At the GGA-PBEsol level, VW3Pd2 in P4mm shows a theoretical band gap Eg of 0.0 eV.

At the r²SCAN level, Rh4NiZnIn2 in P4/mmm shows a density of states N(E) averaged over approximately EF ± 0.4 eV of 0.520 states/eV per atom, a spin polarization P close to the Fermi level of -51.72 % and a largest local spin magnetic moment μ_spin of 1.147 μB.

At the r2SCAN+D3(BJ) level, an As atom occupying a S lattice site (site 5 of 5) in Hf2Zr2S5Se3 in P3m1 (1/15 substitution) shows a total spin magnetic moment of the cell of 1 μB and a largest local spin magnetic moment μ_spin of 0.392 μB.

At the BEEF-vdW level, the (11-20) surface of Rb2KAt3 in P-3m1 (5.2 Å film) (remark: doubtful: it includes the strain energy of another functional's geometry) shows a surface energy of 0.2 J/m^2.

According to rVV10, a P atom occupying a Se lattice site (6-fold site) in Bi3Se4 in R-3m (1/16 substitution) has a ΔE_sub of 0.5 eV.

According to HSE06, the Cs2GeCl5Br(1 0 0) surface in I4mm (film thickness 14.7 Å) has a theoretical band gap Eg of 3.3 eV.

At the GGA-PBEsol level, the Co8Ga(0 0 1) surface in I4/mmm (film thickness 5.2 Å) shows a density of states N(E) averaged over approximately EF ± 0.2 eV of 1.363 states/eV per atom, a spin polarization P close to the Fermi level of -72.37 % and a largest local spin magnetic moment μ_spin of 1.795 μB.

According to HSE06, Al substituting for Ge (next to 4 S, 1 Se and 1 Te) in Ge6S3Se2Te in Cm (5.56% Al) has a theoretical HOMO-LUMO gap of 0.000 eV.

According to GGA-PBEsol, the LaSO(1 1 0) surface in Cmce (film thickness 8.0 Å) has a theoretical band gap Eg of 1.9 eV. In experiments on LaSO (Cmce), the optical gap is 2.56 eV (the onset of absorption within the sulphur pairs, at an unstated temperature, by diffuse reflectance, on a powder).

According to HSE06, a Pb atom occupying a Cu lattice site in BaLaCuS3 in Pnma (1/8 substitution) (remark: doubtful: the cell isn't fully relaxed) has a theoretical largest Eg near the Fermi energy of 1.366 eV and a theoretical HOMO-LUMO gap of 0.000 eV.

According to r2SCAN+SOC, a Zr atom occupying an Al lattice site (6-fold site) in Pt2Al3 in P-3m1 (1/18 substitution) has a density of states N(E) averaged over approximately EF ± 0.4 eV of 0.213 states/eV per atom.

According to SCAN+rVV10, the TiIr2(0 1 0) surface in Cmmm (film thickness 5.9 Å) has a density of states N(E) averaged over approximately EF ± 0.2 eV of 1.016 states/eV per atom.